r²SCAN gives Y4CdAuZn2 (Pmm2) (+2.25% biaxial strain in the (100) plane) a V/N of 24.0 Å³ per atom.

PET-OMat-S (machine-learned potential) gives NiTi (P31m) a V/N of 13.6 Å³ per atom. As measured, NiTi (P21/m) has a volume of 13.64 Å³/atom (diffraction).

r²SCAN gives NaBiTi2O6 (C2/m) a V/N of 15.3 Å³ per atom.

GGA-PBEsol gives Hf3In5 (Pmmm) a V/N of 21.2 Å³ per atom.

PET-OMAD-S (machine-learned potential) gives RhInCu2 (Pmm2) a V/N of 14.2 Å³ per atom.

r²SCAN gives ordered Cd0.75Zn0.25S0.5Te0.5 (R3m) (-0.5% biaxial strain in the (0001) plane) a V/N of 28.3 Å³ per atom.

GGA-PBEsol predicts that MgFeIrSn (F-43m) has a V/N of 14.8 Å³ per atom.

GGA-PBEsol gives InSe (I4/mmm) (-0.5% biaxial strain in the (001) plane) a V/N of 24.1 Å³ per atom.

vdW-DF3-opt2 gives BaSi2 (P4332) (at 4.5 GPa) a V/N of 23.6 Å³ per atom. In experiments on BaSi2 (P-3m1) at ambient pressure, the volume is 25.20 Å³/atom (diffraction).

DFT-LDA gives Pb (Im-3m) a V/N of 29.5 Å³ per atom. In the lab, Pb (Fm-3m) shows a volume of 30.33 Å³/atom (diffraction).

r2SCAN+D3(BJ) gives GeH3Br (Cmc21) a V/N of 17.3 Å³ per atom.

PET-OMat-S (machine-learned potential) gives AgAu5P (P4/mmm) a V/N of 18.2 Å³ per atom.

N12 predicts that ordered In0.2Ga0.8P0.6Sb0.4 (Imm2) (+0.8% uniaxial strain along [001]) has a V/N of 24.1 Å³ per atom.

DFT-LDA predicts that ScTlSe2 (R-3m) has a V/N of 24.0 Å³ per atom.

HSE06+D3 predicts that LuScH2Br4 (P-6m2) has a V/N of 20.8 Å³ per atom.

GGA-PBEsol gives BaLiSi (P6_3/mmc) a V/N of 27.4 Å³ per atom.

SevenNet-0 (machine-learned potential) predicts that IrSbP (P21/c) has a V/N of 19.2 Å³ per atom.

PET-OMAD-S+D3(BJ) (machine-learned potential) gives KBiSTe (Cm) a V/N of 29.8 Å³ per atom.

HSE06+D3 predicts that HI3 (P2_1/m) (at 1.5 GPa) has a V/N of 33.9 Å³ per atom.

GGA-PBEsol predicts that Fe4Co3Ni (I4/mmm) has a V/N of 11.0 Å³ per atom.

PET-OMat-S (machine-learned potential) gives LuAuSnS3 (Cmcm) a V/N of 24.2 Å³ per atom.

r2SCAN+D3(BJ) gives ordered PtS0.6Se1.2Te0.2 (P3m1) (+1.5% biaxial strain in the (0001) plane) a V/N of 20.4 Å³ per atom.

GGA-PBEsol gives Cs3NiO2 (P4_2/mnm) a V/N of 26.4 Å³ per atom.

MACE-MPA-0 (machine-learned potential) predicts that FeCo2Al4 (I4/mmm) has a V/N of 13.0 Å³ per atom.